DFT results

crystal	symmetry	functional	remark	result	observed
ErScWO₆	P312	r²SCAN	-	volume 11.9 Å³ per atom	-
NaScI3	P6322	r2SCAN+rVV10	-	calculated density 4.28 g cm⁻³; decomposition energy (negative if stable) 43 meV atom⁻¹; cohesive energy 3.27 eV per atom; density of states at the Fermi energy 0.41 per eV per atom	-
MgOsGa₂	P4₂/mnm	GGA-PBE	-	ΔEf -0.15 eV per atom	-
lithium sulphate	I4/m	r2SCAN+rVV10	without LO-TO splitting	top zone-centre optical mode 1197 cm^-1	Li2SO4 (P21/c): highest zone-centre phonon 1194 cm⁻¹ (Raman)